Computed values

Crystal	Space group	System	Theory	Remark	Result	experiment
monoclinic In<sub>5</sub>N<sub>2</sub>PSbAs	Cm, No. 8	-	r2SCAN	-	mean density of states in a window of roughly ±0.4 eV centred on E<sub>F</sub> 0.093 states/eV per atom; Γ-point frequency of the computational cell's topmost phonon branch 488.5 cm⁻¹; ΔE<sub>mix</sub> vs. Imm2 In<sub>5</sub>N<sub>2</sub>PAs<sub>2</sub> and Imm2 In<sub>5</sub>N<sub>2</sub>PSb<sub>2</sub> 1.636 meV atom⁻¹	-
ZrSi2	Cmcm	-1% biaxial strain in the (001) plane	HSE06	-	mean density of states in a window of roughly ±0.2 eV centred on E<sub>F</sub> 0.198 states/eV per atom; energy relative to the unstrained structure 2.763 meV atom⁻¹; mean in-plane stress σ<sub>∥</sub> (positive = tensile) -2.716 GPa	-
Sr2Bi2O2S3	C2/m	-	r2SCAN	-	frequency of the lowest Γ-point optical mode (negative values denote imaginary frequencies) 50.58 cm⁻¹; mean clamped-ion dielectric constant 7.031; polarization-averaged long-wavelength refractive index 2.652	-
tetragonal PtAu<sub>3</sub>	P4/mmm, No. 123	-	PET-OMAD-S (machine-learned potential)	-	c<sub>44</sub> 34.55 GPa; Poisson's ratio ν<sub>H</sub> in the Hill approximation 0.432; longitudinal wave speed c<sub>L</sub> in a polycrystal 3.331 km s⁻¹; aggregate shear-wave velocity V<sub>S</sub> 1.155 km s⁻¹; Θ<sub>D</sub> (elastic) 154.0 K	-
monoclinic MnVCo<sub>6</sub>In<sub>4</sub>	C2/m, No. 12	-	SevenNet-0 (machine-learned potential)	without LO-TO splitting	highest optical phonon frequency at Γ 270 cm⁻¹	-
monoclinic Zr<sub>5</sub>Mo	C2/m, No. 12	-	HSE06	-	calculated bandgap 0.0 eV	-
Co3Al2	R-3m	-	PBEsol+DMFT	-	largest local d moment surviving at long times in the paramagnet 0.531 Bohr magnetons; largest instantaneous d-shell magnetic moment 1.473 Bohr magnetons; quasiparticle mass enhancement 1.906	-
trigonal InGaPBi	P3m1, No. 156	-	WC	without LO-TO splitting	highest optical phonon frequency at Γ 323 cm⁻¹	-
orthorhombic Zn<sub>2</sub>HgS<sub>3</sub>	I2<sub>1</sub>2<sub>1</sub>2<sub>1</sub>, No. 24	-	r2SCAN	-	calculated bandgap 0.7 eV	-
monoclinic Rb<sub>4</sub>NbO<sub>4</sub>	C2/m, No. 12	-	SCAN+rVV10	-	calculated bandgap 0.0 eV	-
tetragonal Ba<sub>3</sub>PtO<sub>4</sub>	I4/mmm, No. 139	-	optB88-vdW	-	atomic volume 19 Å3/atom	-
1T-PtS<sub>2</sub>	-	+3% (10-10) biaxial strain	HSE06+D3	without LO-TO splitting	highest optical phonon frequency at Γ 347 cm⁻¹	PtS2 (P-3m1): highest zone-centre phonon = 343 cm⁻¹ (film, Raman)
tetragonal ordered Ta<sub>1.5</sub>Nb<sub>0.5</sub>Re	P4/mmm, No. 123	-	HISS	-	atomic volume 17 Å3/atom	-
triclinic ordered PtI<sub>0.5</sub>Br<sub>1.5</sub>	P1, No. 1	-1% (001) biaxial strain	PBEsol	doubtful	mean clamped-ion dielectric constant 8.776; polarization-averaged long-wavelength refractive index 2.962	-
orthorhombic K<sub>2</sub>TlCl<sub>3</sub>	Immm, No. 71	+0.5% (100) biaxial strain	HSE06	-	lattice parameter a 4.504 Å; lattice parameter b 6.432 Å; cell parameter along the c axis 13.68 Å; volumetric mass density 3.259 g cm⁻³; average nearest-neighbour interatomic distance 3.179 Å; smallest first-neighbour distance of thallium 3.216 Å	-
cubic TiZr<sub>2</sub>Mo	Fm-3m, No. 225	-	LDA	-	bulk elastic modulus 138 GPa	-